Simulation summary

## orthorhombic Ga2InN3 (Imm2), at 7.5 GPa
SCAN0 results
calculated minimum vertical band gap: 2.985 eV

## orthorhombic Al2Ga3N5 (Imm2)
DD-RSH-CAM results
calculated minimum vertical band gap: 4.431 eV
experiment: Al0.4Ga0.6N (alloy, wurtzite, P63mc): band gap 4.22 eV (film, 295 K, optical transmission)